Simulation summary

NaNbO3 (Pm) by DFT-PBE -> computed band gap 2.03 eV [experimental value: NaNbO3 (Pbcm): band gap = 3.26 eV]
hexagonal ordered W₀.₅Mo₀.₅Se₂ (P-6m2, #187), -1% biaxial strain in the (0001) plane by rev-vdW-DF2 -> computed band gap 0.89 eV [experimental value: W0.5Mo0.5Se2 (monolayer, P63/mmc): optical gap = 1.63 eV (monolayer, 12 K, photoluminescence)]
rhombohedral ZnMnTe₂ (R-3m, #166) by hybrid DFT (HSE06) -> computed band gap 0.00 eV [experimental value: ZnMnTe2 (alloy, F-43m): optical gap = 2.0 eV (UV-vis-NIR absorption edge)]
monoclinic ordered Mg₀.₂₅Zn₀.₇₅S₀.₂₅Se₀.₇₅ (Pm, #6), -1% biaxial strain in the (001) plane by PBE0@PBE -> computed band gap 3.37 eV
cubic ordered Al₀.₂₅In₀.₇₅As (P-43m, #215) by DFT (LDA) -> computed band gap 0.00 eV
trigonal MgSiNSb (P3m1, #156), +2% uniaxial strain along [0001] by TASK -> computed band gap 1.11 eV
rhombohedral ordered AlP₀.₅As₀.₅ (R3m, #160) by DFT (r2SCAN) -> computed band gap 1.72 eV
4H-ZnS, -4.5% biaxial strain in the (0001) plane by HSE06@PBE -> computed band gap 3.16 eV [experimental value: unstrained ZnS (4H, P63mc): band gap = 3.85 eV]
monoclinic ordered Zr₀.₅Ti₀.₅O₂ (C2/m, #12) by DFT-PBE -> computed band gap 3.33 eV [experimental value: Zr0.5Ti0.5O2 (alloy, Pbcn): band gap = 3.65 eV (diffuse reflectance at room temperature)]
4H-SiC (P6₃mc, #186), started as P63mc (form 1) by DFT (LDA) -> computed band gap 2.18 eV [experimental value: band gap = 3.26 eV (4H, indirect)]
h-ScN by DFT (r2SCAN) -> computed band gap 0.81 eV [experimental value: ScN (Fm-3m): band gap = 0.9 eV]
SrCaPt3O8 (R3m) by HSE06@PBE -> computed band gap 2.57 eV
trigonal AgRbBr₂ (P-3m1, #164) by DFT-PBE -> computed band gap 2.17 eV
tetragonal ordered Hf₀.₅Zr₀.₅O₂ (P-4m2, #115), +1% biaxial strain in the (001) plane by WC -> computed band gap 4.04 eV
tetragonal PbBa₂O₄ (I4/mmm, #139), on the lattice of Ba2SnO4 by hybrid DFT (HSE06) -> computed band gap 2.40 eV [experimental value: unstrained PbBa2O4 (tetragonal, I4/mmm): band gap = 1.7 eV (powder)]
MgZnO2 (P3m1) by hybrid DFT (HSE06) -> computed band gap 3.14 eV [experimental value: Mg0.5Zn0.5O (alloy): band gap = 4.5 eV (film)]